{"compound": "Co2GaAl", "space_group": "P4/mmm", "system": "(110) surface, 6.1 Å film", "method": "GGA-PBE", "WF [eV]": 4.8}
{"compound": "beta1-NiZn", "space_group": "P4/mmm", "system": "(110) surface, 7.5 Å film", "method": "DFT-LDA", "N(E) within ~0.2 eV of E_F [states/eV per atom]": 0.524}
{"compound": "CaFeSi2O6", "space_group": "C2/c", "system": "N substituting for O (site 1 of 3), 4.17% N", "method": "GGA-PBEsol", "lattice parameter a [Å]": 9.921, "lattice parameter b [Å]": 8.832, "cell length c [Å]": 5.213, "mean dopant–nearest-neighbour distance [Å]": 1.652, "relative change in volume per atom [%]": 0.092}
{"compound": "silver chromium disulfide", "space_group": "R3m", "method": "DFT-LDA", "largest local magnetic moment (spin contribution) [μB]": 2.935, "measured": "ordered moment 2.66 μB (for Cr, at 1.5 K, by neutron diffraction, on a powder)"}